Q: What does GGA-PBEsol give for Ir$_{6}$CdAl$_{5}$ (Cmmm, No. 65)?
A: The formation energy per atom is -0.73 eV per atom.

Task: estimate the r²SCAN result for YFe$_{2}$C$_{2}$ (I4/mmm, No. 139).
Answer: formation energy per atom -0.12 eV per atom

Task: estimate the GGA-PBEsol result for Ce$_{2}$AsCl$_{2}$I (P4mm, No. 99) (uniaxial [001] strain of +2%).
Answer: cell length a 4.321 Å, lattice parameter c 8.050 Å, crystal density 6.109 g/cm³, mean distance to the closest neighbouring atom 2.990 Å, smallest first-neighbour distance of chlorine 2.909 Å and longest Cl bond length in the first coordination shell 3.056 Å

Q: What does r²SCAN give for Sr$_{2}$UCoO$_{6}$ (Fm-3m, No. 225)?
A: The volume is 13.7 Å^3/atom.

Q: What does HSE give for V$_{2}$MoSi$_{2}$ (P4/mbm, No. 127)?
A: The density of states within about 0.2 eV of the Fermi energy is 0.488 states/eV per atom.

Q: What does PET-OMat-S (machine-learned potential) give for InGa$_{2}$BSb$_{4}$ (R3m, No. 160)?
A: The K$_{0}$ is 49 GPa.

Q: What does WC give for Rh$_{3}$Ni$_{3}$Ag$_{2}$Al$_{8}$ (P4/mmm, No. 123) (with the lattice vectors of Rh$_{3}$Ni$_{3}$Cu$_{2}$Al$_{8}$)?
A: The calculated electronic band gap is 0.00 eV.

Q: What does GGA-PBEsol give for La$_{2}$CoPt$_{3}$Ge$_{4}$ (P-4m2, No. 115) (ferromagnetic (110) sheets with alternating magnetization)?
A: The volume is 18.6 Å^3/atom.

Q: What does PET-OMat-S+D3(BJ) (machine-learned potential) give for NaTlBr2Cl2 (Cm)?
A: The volume is 28.2 Å^3/atom.

Task: estimate the r²SCAN result for Ba2SrIrSe6 (Fm-3m).
Answer: formation energy per atom -1.19 eV per atom

Q: What does MS0 give for Pt7Al (Fm-3m) (at 4 GPa)?
A: The volume is 14.3 Å^3/atom.

Q: What does HSE give for U$_{3}$ReO$_{12}$ (Im-3m, No. 229) (remark: doubtful: it includes the strain energy of another functional's geometry)?
A: The formation energy per atom is -2.71 eV per atom.

Task: estimate the LDA result for wurtzite ZnTe (P6$_{3}$mc, No. 186).
Answer: calculated smallest direct gap 1.372 eV
Measurements on ZnTe (P63mc) find a band gap of 2.3 eV (nanostructure, micro-photoluminescence of single nanowires at room temperature).

Task: estimate the r²SCAN result for Pd$_{4}$ZnAg$_{2}$ (Immm, No. 71).
Answer: density of states within about 0.2 eV of the Fermi energy 0.502 states/eV per atom

Task: estimate the r²SCAN result for MnPd$_{2}$Co$_{3}$ (C2/m, No. 12) (remark: doubtful: two programs disagree under PBEsol).
Answer: density of states within about 0.2 eV of the Fermi energy 0.700 states/eV per atom

Q: What does r²SCAN give for RuCuZn$_{2}$ (P4/mmm, No. 123)?
A: The crystal density is 9.457 g/cm³ and the mean distance to the closest neighbouring atom is 2.558 Å.